LaPd2Al3 (P6/mmm): calculated and measured properties

### Lattice constant c
| source | value | notes |
|---|---|---|
| PBEsol | 4.217 Å | calculated |
| r²SCAN | 4.256 Å | calculated |
| lab | 4.227 Å | diffraction |

### Volume
| source | value | notes |
|---|---|---|
| PET-OMAD-S (machine-learned potential) | 18.22 Å³/atom | calculated |
| HSE06 | 18.58 Å³/atom | calculated |
| PET-OMat-S (machine-learned potential) | 18.78 Å³/atom | calculated |
| r²SCAN+rVV10 | 18.42 Å³/atom | calculated |
| MACE-MPA-0 (machine-learned potential) | 19.03 Å³/atom | calculated |
| HSE12s | 18.57 Å³/atom | calculated |
| LDA | 17.75 Å³/atom | calculated |
| PBEsol | 18.21 Å³/atom | calculated |
| rMS-RPBEl | 18.67 Å³/atom | calculated |
| r²SCAN | 18.58 Å³/atom | calculated |
| PBE | 18.9 Å³/atom | calculated |
| lab | 18.51 Å³/atom | diffraction |

### Lattice constant a
| source | value | notes |
|---|---|---|
| r²SCAN | 5.495 Å | calculated |
| PBEsol | 5.464 Å | calculated |
| lab | 5.508 Å | diffraction |

### Superconducting temperature
| source | value | notes |
|---|---|---|
| anisotropic Eliashberg theory in r²SCAN | 0.8 K | calculated |
| r²SCAN, by McMillan's formula | 0.6 K | calculated |
| r²SCAN | 0.53 K | calculated |
| r²SCAN, by Allen and Dynes formula | 0.61 K | calculated |
| isotropic Eliashberg theory in r²SCAN | 0.5 K | calculated |
| lab | 0.8 K | - |

### Band gap
| source | value | notes |
|---|---|---|
| r²SCAN+rVV10 | 0.00 eV | calculated |
| r²SCAN | 0.00 eV | calculated |
| HSEsol | 0.00 eV | calculated |
| SCAN | 0.00 eV | calculated |
| PBEsol | 0.00 eV | calculated |
| HSE06 | 0.00 eV | calculated |
| LDA | 0.00 eV | calculated |
| vdW-DF-C09 | 0.00 eV | calculated |
| HSE12s | 0.00 eV | calculated |
| rMS-RPBEl | 0.00 eV | calculated |
| PBE | 0.00 eV | calculated |
| LDA (VWN) | 0.00 eV | calculated |
| WC | 0.00 eV | calculated |
| MS-PBEl | 0.00 eV | calculated |
| lab | 0 eV | a metal, no gap |